Computed values

We ran HSEsol on PbGeSe2 (P4/nmm) and found that its calculated lowest direct band-gap energy E_dir is 0.500 eV.
When YScGa2N4 (P4mm) (using the YScIn2N4 cell parameters) is calculated with LC-ωPBE (remark: doubtful: this method may have relaxed the cell to another structure than the given one), the calculated lowest direct band-gap energy E_dir is 6.842 eV.
We ran B1WC on MgAl2ZrO6 (P-3m1) and found that its calculated lowest direct band-gap energy E_dir is 3.152 eV.
When Ge4S7O (P1) is calculated with HISS, the calculated lowest direct band-gap energy E_dir is 4.031 eV.
When barium trisulfide (BaS3) (P-42_1m) (biaxially strained by +1.5% in the (001) plane) is calculated with HSE06, the calculated lowest direct band-gap energy E_dir is 2.489 eV, the E_strained − E_unstrained is 2.595 meV per atom and the average in-plane normal stress (+ tensile, − compressive) is 1.173 GPa. As measured, BaS3 (P-421m) has an optical gap of 2.6 eV (give or take 0.1, at room temperature, from a Tauc plot of transmittance, on a polycrystalline film).
When CdPb3SSeTe2 (Cm) is calculated with PBEsol, the calculated lowest direct band-gap energy E_dir is 0.586 eV.
When K2GaScO4 (P2/m) is calculated with PBEsol, the calculated lowest direct band-gap energy E_dir is 3.213 eV.
When Na3LaO3 (Pm-3m) is calculated with HSE06, the calculated lowest direct band-gap energy E_dir is 2.341 eV.
When TlCu3S2 (P-3m1) is calculated with HSE06, the calculated lowest direct band-gap energy E_dir is 1.818 eV.
We ran HSE06 on lithium superoxide (LiO2) (P2_1/c) and found that its calculated lowest direct band-gap energy E_dir is 2.093 eV.
We ran DD-RSH-CAM+SOC on SnZn4Se5 (Imm2) and found that its calculated lowest direct band-gap energy E_dir is 1.954 eV.
We ran r²SCAN on Y2ScInN4 (Cmmm) (P = 5 GPa) and found that its calculated lowest direct band-gap energy E_dir is 1.257 eV.
We ran HISS+SOC on MgScCuTe3 (P2_1/m) and found that its calculated lowest direct band-gap energy E_dir is 1.280 eV.
When Cd2SeTe (I-42d) (at 1.5 GPa) is calculated with HSE06, the calculated lowest direct band-gap energy E_dir is 1.498 eV.
We ran PBEsol+D3(BJ) on half-Heusler LiCdSb and found that its calculated lowest direct band-gap energy E_dir is 0.248 eV.
We ran r²SCAN on InGa4P2As3 (R3m) (at 1 GPa) and found that its calculated lowest direct band-gap energy E_dir is 1.114 eV.
We ran DD-PBE0 on hexagonal lanthanum sesquioxide ([0001], [11-20] shear strain component = +2.4%) and found that its calculated lowest direct band-gap energy E_dir is 5.837 eV. Experimentally, La2O3 (C-form, Ia-3) has an optical gap of 5.6 eV (film, onset of strong absorption, UV absorption edge).
When ordered Ga0.5Al0.5N (R3m) (biaxially strained by +3.6% in the (0001) plane) is calculated with DD-r2SCANH, the calculated lowest direct band-gap energy E_dir is 3.913 eV.
We ran B3PW91 on wurtzite beryllium monoxide (-2.25% [0001] uniaxial strain) and found that its calculated lowest direct band-gap energy E_dir is 9.913 eV. In the lab, unstrained BeO (wurtzite, P63mc) shows a band gap of 10.6 eV.
When shirokshinite (KNaMg2Si4O10F2) (-4.5% [100] uniaxial strain, lateral dimensions fixed) is calculated with HSEsol, the calculated lowest direct band-gap energy E_dir is 7.308 eV.
When RbBiS2 (R3m) (on the lattice of CsBiS2) is calculated with HLE16, the calculated lowest direct band-gap energy E_dir is 2.484 eV.
We ran DD-r2SCANH on Al4CN2O (I-42m) (P = 3 GPa) and found that its calculated lowest direct band-gap energy E_dir is 4.325 eV.
We ran HSE06+D3(BJ) on Hf2SnS2Se4 (P3m1) ((0001) biaxial strain, ε_∥ = +3%, ε_⊥ = 0) and found that its calculated lowest direct band-gap energy E_dir is 2.161 eV, its E_strained − E_unstrained is 20.45 meV per atom and its average in-plane normal stress (+ tensile, − compressive) is 4.512 GPa.
We ran r2SCANh on Pb2HgS3 (C2/m) and found that its calculated lowest direct band-gap energy E_dir is 1.766 eV.